DFT results

InGaO3 (R-3), (0001)-plane biaxial strain: +1.2% by PBE => mean atomic volume 12 A^3/atom [measured: unstrained InGaO3 (P63/mmc): volume 11.42 Å³/atom (diffraction)]
CaZrO3 (calcium zirconate) (P3m1), (0001)-plane biaxial strain: +2% by rigid-ion Morse (force field) => mean atomic volume 13 A^3/atom [measured: unstrained CaZrO3 (Pm-3m): volume 12.99 Å³/atom (diffraction)]
LiBiCl4 (C2/m) by PBE+D4 => mean atomic volume 26 A^3/atom
Cs2LiScCl6 (R-3m) by PBE => mean atomic volume 29 A^3/atom [measured: volume 27.66 Å³/atom (diffraction)]
Si7C (P-43m) by Tersoff (force field) => mean atomic volume 17 A^3/atom
InBNSb (Pmm2) by PET-MAD-S 1.6 (machine-learned potential) => mean atomic volume 19 A^3/atom
BiSb (R3m), +1.5% biaxial strain in the (11-20) plane by PET-OMat-S (machine-learned potential) => mean atomic volume 35 A^3/atom
ZnSiO3 (zinc metasilicate) (R32) by LDA => mean atomic volume 9 A^3/atom [measured: ZnSiO3 (C2/c): volume 11.05 Å³/atom (diffraction)]
Tl2SeBr6 (Fm-3m) by LDA => mean atomic volume 28 A^3/atom
HgZnSSe (R3m), (0001)-plane biaxial strain: +1% by PET-OMAD-S (machine-learned potential) => mean atomic volume 24 A^3/atom
MgSc2S4 (magnesium scandium sulfide) (Fd-3m) by PBEsol => mean atomic volume 21 A^3/atom [measured: volume 21.43 Å³/atom (diffraction)]
moissanite-6H (silicon carbide), (0001)-plane biaxial strain: -1.6% by PBE => mean atomic volume 10 A^3/atom [measured: unstrained SiC (6-layer polytype, P63mc): volume 10.36 Å³/atom (diffraction)]
Zr2TiGeO8 (Cm), (010)-plane biaxial strain: -2.4% by SevenNet-0 (machine-learned potential) => mean atomic volume 13 A^3/atom
Sn4Ge4SeTe7 (Cm) by r2SCAN => mean atomic volume 30 A^3/atom
ZnCdSeTe (P3m1) by PET-OMAD-S (machine-learned potential) => mean atomic volume 28 A^3/atom
ScSn3Si4 (Pm-3m), -0.75% biaxial strain in the (001) plane by PBEsol => mean atomic volume 22 A^3/atom